Calculated properties

compound	space group	system	method	result	observed
GaSi₃P₄	P4₃32, #212	-	r2SCAN+rVV10	ρ_calc 2.73 g/cc; cohesive energy of the solid 4.11 eV per atom	-
Al₂PtMg	Cmcm, #63	-	r2SCAN	formation energy per atom -0.77 eV per atom	-
LiCaSb	F-43m	-	r2SCAN	high-frequency dielectric constant ε_∞ (r2SCAN) 6.33	-
HfIr2	P63/mmc	-	PBE	net magnetization 0.00 Bohr magnetons per atom	-
MoSe₂	P31m, #157	-	HSE06, on the structure from r2SCAN+rVV10, of the electrons alone, at long wavelengths	n (HSE06) 4.020; optical birefringence from the HSE06 hybrid functional 1.766	MoSe2 (2H, P63/mmc): refractive index = 4.83 (at 750 nm, Kramers-Kronig reflectivity); MoSe2 (layered, uniaxial, P63/mmc): size of the birefringence = 1.44 (at 1550 nm, optically negative, spectroscopic ellipsometry)
MgAc₂O₄	I4/mmm, #139	-	a calculation of effective masses (r2SCAN on HSE06's structure, without spin-orbit coupling)	r²SCAN mean hole effective mass m_h* 1.51 m_0; DOS effective mass of electrons m_de 0.50 m_0; m*_e along the lightest axis 0.43 m_0; largest principal value of the conduction-band effective mass tensor 0.70 m_0; energy of the next band above the CBM at the same k-point, relative to the CBM 1.98 eV; hole density-of-states effective mass 5.18 m_0	-
A15 Nb3Pt	Pm-3n	-	r2SCAN	net magnetization 0.00 Bohr magnetons per atom	-
Na3Li2Ge2S5	P-1	gap: HSE06, wavelength: 589, thickness: 500	r2SCAN with independent particles and HSE06's gap, where absorption reaches 1 per μm	E(α = 1 μm⁻¹) 2.67 eV	-
Zr2CN	P4/mmm	-	r2SCAN	net magnetization 0.00 Bohr magnetons per atom	-
Ag₃Cs₃Sb₂	R3̄m, #166	gap: HSE06, wavelength: 589, thickness: 500	an independent-particle absorption spectrum (PBE, shifted to HSE06's gap)	calculated energy of the absorption threshold above the fundamental gap 0.12 eV; difference in optical absorption threshold between polarizations 0.03 eV; abs. coeff. (589 nm) 1.55 per μm; photovoltaic efficiency limit for an absorber thickness of 500 nm 19.8 %	-
LuLa₇	Fm3̄m, #225	-	PBEsol with the coupling to phonons	electronic heat capacity coefficient γ_el 56.87 mJ/(mol K²)	-
Li2CaTi2N4	I41/acd	-	r2SCAN	net magnetization 0.00 Bohr magnetons per atom	-
InGaO3	Ibca	-	r2SCAN	formation energy per atom -1.91 eV per atom	-
alpha-Ta₂C	P3̄m1, #164	-	PBEsol, Reuss's bound at 300 K	PBEsol Reuss bulk modulus K_R at 300 K 266 GPa	-
PtPdTe₃	R3̄m, #166	-	r2SCAN	bandwidth of hyperbolic dispersion 0.00 eV; metric chroma (C*) 7; lightness index L* 86; color coordinate a* -1; b* 7; lowest plasma energy ħω_p over all polarisations 2.76 eV	-
LiGaTiO4	P4122	-	HSE06	calculated minimum vertical gap between the valence and conduction bands 4.36 eV	-